First-principles data

HSE06 run on In2MgN2 [R-3m] finished: theoretical band gap = 1.1 eV
r²SCAN run on Sr3As4 [Fdd2] finished: G-modulus = 25 GPa, modulus of elasticity = 62 GPa
r²SCAN run on Co6GaMn5 [P-3m1] finished: magnetic moment per atom = 0.0 μB/atom
r²SCAN run on LaPd4Sb2 [P42/mnm], (210) surface finished: E_surf = 1.0 J/m^2
r²SCAN run on GdO4V2 [I41/amd] finished: G-modulus = 76 GPa, modulus of elasticity = 199 GPa
r2SCAN+U with the gap of HSE06, with independent particles run on CuFe2Nb3O12 [P-1] finished: k (film, λ = 248 nm) = 0.61, film refractive index at 248 nm = 2.30
r2SCAN+U run on CuV(PO4)2 [P-1] finished: B0 = 80 GPa
r²SCAN run on (100)-oriented Si4Ti5 surface [P41212] finished: E_surf = 2.2 J/m^2
PBEsol, harmonic run on O3-CoLiO2 finished: lowest non-acoustic phonon frequency at Γ using the PBEsol functional (negative values denote imaginary modes) = 239 cm^-1, highest zone-centre vibrational frequency in PBEsol neglecting LO–TO splitting = 585 cm^-1, lowest cell-doubling zone-boundary phonon frequency from PBEsol (imaginary frequencies given as negative) = 84 cm^-1, PBEsol minimum phonon frequency ω_min (negative if imaginary, otherwise set to 0) = 0 cm^-1, maximum phonon frequency (PBEsol) = 624 cm^-1, average phonon frequency (PBEsol) = 410 cm^-1 [measured: highest zone-centre phonon = 595 cm⁻¹ (rhombohedral layered, Raman spectroscopy)]
derived from AMSET without the carriers' screening of phonons (r2SCAN's bands fitted to HSE06's, with spin-orbit coupling), and from the phonons' Boltzmann equation (r2SCAN) run on chalcopyrite BCuS2 finished: dimensionless figure of merit at 900 K, optimised over electron concentration, with the phonon thermal conductivity scaled from 300 K = 0.388
r²SCAN run on Ta3Te4 [P63/m] finished: line resistivity at 8 nm linewidth and 300 K (square cross-section, r2SCAN) = 102.6 micro-ohm cm
r²SCAN run on (100)-oriented Lu6Mn23 surface [Fm-3m] finished: E_surf = 1.6 J/m^2
r²SCAN run on ZnBe3Se4 [I-42m] finished: G-modulus = 48 GPa, modulus of elasticity = 119 GPa
r²SCAN run on CaGa4Pt [Cmcm] finished: rms electron velocity at the Fermi level = 7.97 10⁵ m/s, ωp,a = 5.96 eV, b-axis plasma frequency = 4.20 eV, ωp,c = 4.96 eV
r2SCAN+U run on AsMg2MnO6 [P1] finished: B0 = 178 GPa
r²SCAN run on (110)-oriented Ga6Mn5 surface [C2/m] finished: work function = 4.2 eV
Boltzmann equation in the hybrid HSE06 run on NiWO4 [P2/c], temperature: 300 finished: HSE06 mean relative line width of the phonon modes at 300 K from the Peierls-Boltzmann equation = 1.76 %, relative weight of the Wigner coherence term in κ_lat at 300 K (BTE with the HSE06 hybrid functional) = 3.89 %
r²SCAN run on CaCuIn5 [P4/mmm] finished: ΔEf = -0.3 eV/atom
r²SCAN run on (010)-oriented Mn3Zn11 surface [Immm] finished: E_surf = 1.1 J/m^2
r²SCAN run on NdOSbZn [P4/nmm] (remark: 4f moments left out) finished: magnetic moment per atom = 0.0 μB/atom
r²SCAN run on (101)-oriented AlCl4Ga surface [P21/c] finished: E_surf = 0.1 J/m^2
r²SCAN run on (21-31)-oriented Nb3Sn2Ta3 surface [R32] finished: E_surf = 2.2 J/m^2
r²SCAN run on Ca2GaN [Cmcm] finished: magnetic moment per atom = 0.0 μB/atom
r2SCAN+DMFT at 600 K with J = 1 eV and a fixed double counting run on AsMn3 [Cmcm], j: 1.0, double counting: fixed, bands: r2scan, kelvin: 600 finished: sensitivity of the electrical resistivity to a factor-of-ten decrease in the assumed scattering rate = 0.00 %, paramagnetic PF (DMFT, 600 K) = 0.6 μW/(cm K²), paramagnetic DMFT electronic thermal conductivity at 600 K = 5.1 W/(m·K)